Calculated properties

Cs4PtH6 [Im-3m] was studied in r2SCAN+rVV10, where its volume per atom equals 31.3 Å^3/atom. monoclinic Ca2Mg5Si8O22(OH)2 [C2/m, No. 12] was studied in DFT (r2SCAN), where its volume per atom equals 11.1 Å^3/atom. Experimentally, it has a volume of 11.03 Å³/atom (diffraction). Within DFT (r2SCAN), the 119Sn Mössbauer spectrum of Hf6Sn2B [P-62m] is found to have a Sn isomer shift relative to CaSnO3 or SnO2 of 1.64 mm/s, a Sn quadrupole splitting of -0.78 mm/s, a Vzz at the Sn nucleus of 9.43 ×10²¹ V/m² and a ηQ(Sn) of 0.00. orthorhombic La6GaSi2 [Immm, No. 71] was studied in DFT (r2SCAN), where its ρλ along the worst axis equals 61.0 ×10⁻¹⁶ Ω m². Within DFT (r2SCAN), EuAuIn2 [Cmcm] is found to have a europium 5d occupation number per atom of 1.7, a normalized first moment of the occupied Eu 5d projected density of states about EF of -2.97 eV, a europium 4f occupation number per atom of 6.9, a normalized first moment of the occupied Eu 4f projected density of states about EF of -0.32 eV, a gold 5d occupation number per atom of 9.5 and a normalized first moment of the occupied Au 5d projected density of states about EF of -4.99 eV. orthorhombic Hf2ZrCu4Si4 [Immm, No. 71] was studied in DFT (r2SCAN), where its Vzz at the Hf nucleus equals 5.79 ×10²¹ V/m², its ηQ(Hf) equals 0.50, its magnitude of the Hf quadrupole coupling constant equals 472 MHz, its highest pure quadrupole resonance frequency of hafnium equals 98.5 MHz, its Vzz at the Zr nucleus equals 2.59 ×10²¹ V/m² and its ηQ(Zr) equals 0.83. Within r2SCAN+U, Sr3Co2NbO9 [C2] is found to have a cobalt 3d occupation number per atom of 6.8, a Co 3d-band center vs. VBM (occupied states) of -4.89 eV, a niobium 4d occupation number per atom of 2.6, a Nb 4d-band center vs. VBM (occupied states) of -4.17 eV, an oxygen 2p occupation number per atom of 5.1 and an O 2p-band center vs. VBM (occupied states) of -2.58 eV. Within DFT (r2SCAN), orthorhombic NiIr5 [Pmmn, No. 59] is found to have a G of 189 GPa, a tensile modulus of 480 GPa, a Poisson's ratio σ of 0.27, a crystallographic density Dx of 20.6 g/cm³, a bulk modulus −V(∂P/∂V) of 345 GPa and a Ranganathan–Ostoja-Starzewski anisotropy index of 0.25. Within DFT (r2SCAN), rhombohedral GdZnPO [R-3m, No. 166] is found to have an electron DOS effective mass of 0.82 m0, an effective density of states at the conduction band edge at 300 K of 1.9e+19 per cm³, a gap to the next-higher conduction band in the same spin channel of 0.29 eV, a hole effective mass mp* of 0.55 m0, a hole DOS mass mdh of 1.4 m0 and an effective density of states in the valence band at 300 K of 4e+19 per cm³. La6Sb3AsP2 [C2/m] was studied in r2SCAN+rVV10, where its La-5d N(EF) per eV per La atom equals 0.065, its La-4f N(EF) per eV per La atom equals 0.015, its Sb-5s N(EF) per eV per Sb atom equals 0.00, its Sb-5p N(EF) per eV per Sb atom equals 0.084, its As-4s N(EF) per eV per As atom equals 0.00 and its As-4p N(EF) per eV per As atom equals 0.043. tetragonal Ru2IrGa3 [P4/mmm, No. 123] was studied in DFT (r2SCAN) (remark: metallic, and in good metals electrons carry most of the heat), where its K/G equals 2.24, its longitudinal elastic wave velocity (vl) equals 5.52 km s⁻¹, its transverse elastic wave velocity vt equals 2.92 km s⁻¹, its average sound velocity equals 3.26 km s⁻¹, its Debye temperature TD equals 408 K and its κL,min equals 1.1 W m-1 K-1. trigonal SrRhSbO6 [P312, No. 149] was studied in DFT (r2SCAN), where its net magnetization equals 0.00 μB per atom. Within r2SCAN+rVV10, tetragonal Cu2MgGeTe4 [I-42m, No. 121] is found to have an average QTAIM atomic volume of Cu of 17.0 Å^3, an average QTAIM atomic volume of Mg of 7.8 Å^3, an average QTAIM atomic volume of Ge of 21.1 Å^3 and an average QTAIM atomic volume of Te of 40.3 Å^3. Within r2SCAN+SOC, rhombohedral KPO2NH [R-3, No. 148] is found to have a SOC-induced valence-band spin splitting of 0.00 meV, a valence-band linear Rashba/Dresselhaus spin-splitting coefficient of 0.00 eV Å, a SOC-induced conduction-band spin splitting of 0.00 meV and a spin-splitting parameter α of the conduction band of 0.00 eV Å. Sc3Pd2Ga4 [C2/m] was studied in DFT (r2SCAN), where its C44 equals 56.8 GPa, its C55 equals 72.3 GPa, its C66 equals 61.1 GPa, its C15 equals -14.5 GPa, its C25 equals -22.5 GPa and its C35 equals -11.6 GPa. Within DFT (r2SCAN), orthorhombic Ce2NiPuS5 [Cmc2_1, No. 36] is found to have a NN Ni–S separation of 2.22 angstrom, a NN Pu–S separation of 2.71 angstrom and a NN Ce–S separation of 2.86 angstrom. Within DFT (r2SCAN), tetragonal TiV2Co9 [P4/mmm, No. 123] is found to have a mean net atomic charge of Ti from Bader analysis of 1.40 e, a mean net atomic charge of V from Bader analysis of 1.08 e and a mean net atomic charge of Co from Bader analysis of -0.40 e. Within DFT (r2SCAN), trigonal Y2NiGa3 [P3m1, No. 156] is found to have a mean net atomic charge of Y from Bader analysis of 1.65 e, a mean net atomic charge of Ni from Bader analysis of -1.01 e and a mean net atomic charge of Ga from Bader analysis of -0.77 e. Within r2SCAN shifted to the HSE06 gap, CuZn11Mo12O48 [P1] is found to have a refractive index at 589 nm for light polarized at 49° to b of 1.92, a RI at 589 nm (vibration direction 12° from a) of 1.93 and a n (λ = 589 nm, E at 24° to c) of 1.94. Within r2SCAN+rVV10, monoclinic Cs3PrPm2S6 [C2/m, No. 12] is found to have a NN Pm–S separation of 2.85 angstrom, a NN Pr–S separation of 2.88 angstrom and a NN Cs–S separation of 3.47 angstrom. Within DFT (r2SCAN), monoclinic La8GaGe2 [C2/m, No. 12] is found to have a gallium 4p occupation number per atom of 2.1, a normalized first moment of the occupied Ga 4p projected density of states about EF of -1.38 eV, a germanium 4s occupation number per atom of 1.4, a normalized first moment of the occupied Ge 4s projected density of states about EF of -8.08 eV, a germanium 4p occupation number per atom of 2.8 and a normalized first moment of the occupied Ge 4p projected density of states about EF of -2.04 eV. Within DFT (r2SCAN), BaSr2Y2Cu2PtO10 [Cm] is found to have a B0 of 115 GPa. monoclinic RbCuPdSe5 [P2_1/m, No. 11] was studied in hybrid DFT (HSE06), where its calculated direct band gap equals 1.85 eV and its calculated band gap including spin-orbit coupling equals 1.77 eV. Within r2SCAN+rVV10, monoclinic Rb2SrUS4 [P2/m, No. 10] is found to have a hole effective mass along the b axis of 1.1 m0 and an effective mass of holes at 6° to the a-axis of 15 m0.